NaPuCO5 in P63/mmc, +3.6% biaxial strain in the (11-20) plane by DFT-HSE06 -> calculated bandgap 4.36 eV
Pb2H6Zn in P21/c by DFT-r2SCAN -> calculated bandgap 1.13 eV
TlPtPO6 in P312 by DFT-HSE06 -> calculated bandgap 1.94 eV
CrPt3S8 in C2/m by HSE12s -> calculated bandgap 0.00 eV
C10H8Br2Cl2N2Pd in P-1, at 2 GPa by DFT (LDA) -> calculated bandgap 2.21 eV
TiMoTaC3 in C2/m by DFT-r2SCAN -> calculated bandgap 0.00 eV
Na2FeC5N6H4O3 in Pnnm, -3% (001) biaxial strain, out-of-plane dimension fixed by DFT-HSE06 -> calculated bandgap 4.03 eV [observed: unstrained Na2FeC5N6H4O3 (Pnnm): optical gap = 2.5 eV (single crystal, along c, 100 K, polarized absorption)]
Ba2La2O5 in P4/mmm by DD-PBE0 -> calculated bandgap 3.78 eV